First-principles data

ε-iron monosilicide [P2_13, No. 198]
functional: GW (G0W0 from PBE)
remark: doubtful: the step to a band edge, which was taken from another method's bands, may not hold here
computed energy band gap: 0.20 eV
measured: band gap = 0.07 eV (cubic B20, single crystal, 10 K, infrared reflectivity with Kramers-Kronig analysis)